rhombohedral Y3Ga4Se (space group R-3m) was studied in DFT (r2SCAN), where its compression modulus equals 80 GPa.

Within DFT (r2SCAN), orthorhombic NbZn2Ga (space group Cmcm) is found to have a compression modulus of 129 GPa.

Within DFT (r2SCAN), monoclinic KHgSbTe3 (space group P2_1/c) is found to have a compression modulus of 13 GPa.

Within DFT (r2SCAN), tetragonal GdBiV2O8 (space group I-4m2) is found to have a compression modulus of 129 GPa.

Within DFT (r2SCAN), trigonal Hf4Al3SiC7 (space group P3m1) is found to have a compression modulus of 213 GPa.

Within DFT (r2SCAN), Rb2Si2O5 (space group C2/c) is found to have a compression modulus of 29 GPa.

Within r2SCAN+rVV10, rhombohedral Li7Mg6Pd6AgSn7 (space group R3) is found to have a compression modulus of 79 GPa.

Within DFT (r2SCAN), beta-MgMoO4 is found to have a compression modulus of 94 GPa.

Ti2InN MAX phase was studied in DFT (r2SCAN), where its compression modulus equals 151 GPa.

Within r2SCAN+rVV10, rhombohedral KNaRuOsO6 (space group R-3) is found to have a compression modulus of 90 GPa.

Within DFT (r2SCAN), cubic TiNbRu2 (space group Fm-3m) is found to have a compression modulus of 240 GPa.

Within DFT (r2SCAN), tetragonal MnGa2Ge (space group P4_2/mnm) is found to have a compression modulus of 82 GPa.

cubic MgIr2S4 (space group Fd-3m) was studied in DFT (r2SCAN), where its compression modulus equals 116 GPa.

BC2P (space group I-42d) was studied in DFT (r2SCAN), where its compression modulus equals 283 GPa.

monoclinic Na2FeRhO4 (space group P2/m) was studied in r2SCAN+U, where its compression modulus equals 130 GPa.

tetragonal NiAlSi (space group P4/nmm) was studied in DFT (r2SCAN), where its compression modulus equals 149 GPa.

Within r2SCAN+U, monoclinic La5Co3NbO13 (space group P2_1) is found to have a compression modulus of 135 GPa.

Within r2SCAN+U+rVV10, V2O5 (space group P21/m) is found to have a compression modulus of 53 GPa. Measurements on V2O5 (Pmmn) find a bulk modulus of 50 GPa.

rhombohedral Ti4Ag9C3 (space group R-3m) was studied in DFT-PBEsol, where its compression modulus equals 134 GPa.

GaAlB2O6 (space group C2/c) was studied in DFT (r2SCAN), where its compression modulus equals 255 GPa.

Within r2SCAN+rVV10, cubic Mg4Cu3ZnGe4 (space group P-43m) is found to have a compression modulus of 81 GPa.

tetragonal LaPb3O (space group P4/nmm) was studied in DFT (r2SCAN), where its compression modulus equals 47 GPa.

Within r2SCAN+rVV10, orthorhombic K2(NO3)(N3) (space group Pca2_1) is found to have a compression modulus of 27 GPa.

Within DFT (r2SCAN), ScOF (space group P21/m) is found to have a compression modulus of 138 GPa.

Within r2SCAN+rVV10, orthorhombic SnSe (space group Pnma) is found to have a compression modulus of 30 GPa. In experiments on it, the bulk modulus is 31.1 GPa (alpha-SnSe, GeS type, orthorhombic Pnma, synchrotron powder XRD in DAC).

trigonal Cs2TiMo3O12 (space group P321) was studied in DFT (r2SCAN), where its compression modulus equals 14 GPa.

cubic LuSc6Se8 (space group Fm-3m) was studied in DFT (r2SCAN), where its compression modulus equals 76 GPa.

tetragonal SrPd2Al2 (space group I4/mmm) was studied in DFT-PBEsol, where its compression modulus equals 75 GPa.

Within r2SCAN+U, orthorhombic MnAl2O4 (space group Pnma) is found to have a compression modulus of 155 GPa. As measured, MnAl2O4 (Fd-3m) has a bulk modulus of 200 GPa (single crystal, Brillouin scattering).

Rh8ZnSi3 (space group Pm) was studied in DFT (r2SCAN), where its compression modulus equals 237 GPa.

Within r2SCAN+U, CuZn2(AsO4)2 (space group P-1) is found to have a compression modulus of 86 GPa.

CaB2 (space group P6/mmm) was studied in DFT (r2SCAN), where its compression modulus equals 125 GPa.